Formula & Symmetry & Case & Theory & Result & measured \\
\hline
Ho2O12S3 & Pbcn & - & r2SCAN+rVV10 & density ρ 3.86 g/cc; formation energy with respect to competing phases 17 meV per atom & Ho2O12S3 (phase not stated): density 3.83 g/cm³ (296 K, sample not very pure, pycnometry) \\
trirutile-type F6Li2Mo & - & - & r2SCAN+U+rVV10 & volume per atom 10.8 Å3/atom & volume 11.21 Å³/atom (diffraction) \\
FO4Sr2V & P21/c & - & r2SCAN & volume per atom 17.0 Å3/atom & - \\
As4Ge3MgNi & P-1 & - & r2SCAN+rVV10 & volume per atom 21.2 Å3/atom & - \\
Al3NbO6 & C2/m & - & r2SCAN & computed minimum direct band gap 1.47 eV & - \\
NiCoMnMo4B7N7Se2S6Cl6 & P-3 & (0001) surface & r2SCAN+rVV10 & VBM depth below vacuum 5.79 eV & - \\
Fe6Pd & I4/mmm & - & r2SCAN & computed bandgap 0.00 eV & - \\
AlHf2Mn3(10-17) slab & R-3m & - & r2SCAN & surface formation energy 2.14 J m⁻² & - \\